Calculated properties

According to DFT-PBEsol, Mg₂HfIr₂Ag (P4/mmm) has a phonon-limited resistivity at 300 K along the best direction, with spin-orbit coupling of 5.60 μΩ cm, a ratio of the highest to the lowest resistivity by direction, with spin-orbit coupling of 2.91, a phonon-limited resistivity at 77 K by Ziman's formula, with spin-orbit coupling of 1.86 μΩ cm, a rise of the phonon-limited resistivity with temperature at 300 K, with spin-orbit coupling of 0.355 % per K, a Drude lifetime of the electrons at 300 K, with spin-orbit coupling of 23.2 fs and a plasma energy in PBEsol, with spin-orbit coupling of 4.61 eV. At the Boltzmann equation in PET-OMat, on a structure that the potential relaxed and DFT didn't level, MnPt2GeO6 (P2/m) (temperature: 300) shows a share of the lattice thermal conductivity that is tunnelling between modes at 300 K by the Boltzmann equation in a learned potential of 1.74 %, a share of the heat-carrying phonons' scattering that is by four-phonon collisions at 300 K by the Boltzmann equation in a learned potential of 5.7 %, a free path beyond which half of the heat is carried at 300 K by the Boltzmann equation in a learned potential of 62.3 nm, a lattice thermal conductivity along a at 300 K by the Boltzmann equation in a learned potential of 14.91 W/(m K), a lattice thermal conductivity along b at 300 K by the Boltzmann equation in a learned potential of 16.15 W/(m K) and a lattice thermal conductivity along c at 300 K by the Boltzmann equation in a learned potential of 13.74 W/(m K). According to DFT (r2SCAN), Al₂SnO₅ (Cm) (temperature: 300, grain: 1) has a lattice thermal conductivity in its best direction at 300 K by the Boltzmann equation in r2SCAN of 38.78 W/(m K), a mean lattice thermal conductivity with one isotope of each element at 300 K by the Boltzmann equation in r2SCAN of 24.09 W/(m K), a share of the heat-carrying phonons' scattering that is by four-phonon collisions at 300 K by the Boltzmann equation in r2SCAN of 4.5 %, a free path beyond which half of the heat is carried at 300 K by the Boltzmann equation in r2SCAN of 67.1 nm, a lattice thermal conductivity along a at 300 K by the Boltzmann equation in r2SCAN of 14.58 W/(m K) and a lattice thermal conductivity along b at 300 K by the Boltzmann equation in r2SCAN of 38.78 W/(m K). At the DFT (r2SCAN) level, Pd5Zn2In2 (P4/mmm) (spin-orbit: if heavy) shows a phonon-limited resistivity at 300 K along the best direction in r2SCAN, with any correction for spin-orbit coupling of 6.62 μΩ cm, a ratio of the highest to the lowest resistivity by direction in r2SCAN, with any correction for spin-orbit coupling of 2.23, a phonon-limited resistivity at 77 K by Ziman's formula in r2SCAN, with any correction for spin-orbit coupling of 2.09 μΩ cm, a rise of the phonon-limited resistivity with temperature at 300 K in r2SCAN, with any correction for spin-orbit coupling of 0.347 % per K, a Drude lifetime of the electrons at 300 K of 15.4 fs and a plasma energy in r2SCAN of 5.51 eV. According to hybrid DFT (HSE06), Tl₂Si₂O₅ (P6₃/mmc) has a calculated band gap of 4.0 eV. According to DFT (r2SCAN), CaLa₃Rh₄O₁₄ (Pmna) has a formation energy of -2.1 eV per atom. According to DFT (r2SCAN), SrHfGeO₅ (C2/c) has a density of 6.22 g/cm³, an energy above competing phases of -16 meV/atom and a cohesive energy of 6.30 eV/atom. According to vdW-DF-cx, SeS (P3₂21) has a density of 3.98 g/cm³ and an energy above competing phases of 50 meV/atom. Measurements on SeS (phase not stated) find a density of 3.056 g/cm³ (273 K). At the DFT (r2SCAN) level, Mg₁₀Ti₄TaCO₉N₅ (P3m1) shows a net magnetic moment of 0.0 μB per atom. At the DFT (r2SCAN) level, MgBe₂₅Te₂₆ (P3) shows a formation energy of -0.5 eV per atom. According to DFT (r2SCAN), PbDyBi₃Si₃O₁₃ (P6₃) has a bulk modulus of 82 GPa. According to r²SCAN+rVV10, Mg2CdSeS2 (Cmc21) has a calculated least direct gap of 2.93 eV. According to r²SCAN, of the electrons alone, at long wavelengths, Ca₂Ga₂O₅ (Ima2) has a birefringence of 0.026 and a refractive index of 1.902. According to Boltzmann equation in PET-MAD, on a structure that the potential relaxed and DFT didn't, Th2CN4 (P-3m1) (temperature: 300) has a share of the lattice thermal conductivity that is tunnelling between modes at 300 K by the Boltzmann equation in a learned potential of 4.18 %, a share of the heat-carrying phonons' scattering that is by four-phonon collisions at 300 K by the Boltzmann equation in a learned potential of 8.3 %, a free path beyond which half of the heat is carried at 300 K by the Boltzmann equation in a learned potential of 25.7 nm, a lattice thermal conductivity along a at 300 K by the Boltzmann equation in a learned potential of 7.44 W/(m K), a lattice thermal conductivity along b at 300 K by the Boltzmann equation in a learned potential of 7.44 W/(m K) and a lattice thermal conductivity along c at 300 K by the Boltzmann equation in a learned potential of 4.28 W/(m K). According to DFT (r2SCAN), NiRhBe₆ (Fm3̄m) has a bulk modulus of 165 GPa. According to Boltzmann equation in r²SCAN+U, with Pt's mass set to 47.9, Pt₂TiO₆ (P4₂/mnm) (temperature: 300, mass of: Pt, mass: 47.9) has a share of the lattice thermal conductivity that is tunnelling between modes at 300 K by the Boltzmann equation in r2SCAN+U, with one element's mass changed of 1.59 %, a share of the heat-carrying phonons' scattering that is by four-phonon collisions at 300 K by the Boltzmann equation in r2SCAN+U, with one element's mass changed of 6.2 %, a free path beyond which half of the heat is carried at 300 K by the Boltzmann equation in r2SCAN+U, with one element's mass changed of 69.5 nm, a lattice thermal conductivity along a at 300 K by the Boltzmann equation in r2SCAN+U, with one element's mass changed of 29.76 W/(m K), a lattice thermal conductivity along b at 300 K by the Boltzmann equation in r2SCAN+U, with one element's mass changed of 29.76 W/(m K) and a lattice thermal conductivity along c at 300 K by the Boltzmann equation in r2SCAN+U, with one element's mass changed of 38.25 W/(m K). According to DFT (r2SCAN), K20NaGe5O4 (F-43m) has a formation energy of -0.5 eV per atom. According to DFT (r2SCAN), MgBeSiO(BO₃)₂ (R3) has a net magnetic moment of 0.0 μB per atom. At the DFT (r2SCAN) level, Pt₅Ge₂ (C2/c) shows a formation energy of -0.4 eV per atom. According to isotropic Eliashberg theory in r²SCAN, SrCa₃Al₃Si₅ (P3m1) has a superconducting temperature by isotropic Eliashberg theory of 6.3 K. According to hybrid DFT (HSE06), Na3AgMgTeO6 (C2) has a calculated least direct gap of 2.61 eV. According to r²SCAN+DMFT at 600 K with a fixed double counting, paramagnetic, with an assumed rate for phonons, Fe₂ZnGa₅ (P4₂/m) (double counting: fixed, bands: r2scan, kelvin: 600) (remark: with mostly assumed scattering) has a resistivity at 600 K by DMFT of 288 μΩ cm. At the DFT (r2SCAN) level, a (110)-oriented surface of Y₂ScAlO (P4/mmm) shows a work function of 2.7 eV. At the r²SCAN, at 300 K with vibrations level, Y₂WO₆ (P2₁2₁2₁) shows a volume at 300 K with vibrations by r2SCAN of 13.12 Å³ per atom. In experiments on it, the volume is 12.98 Å³/atom (diffraction).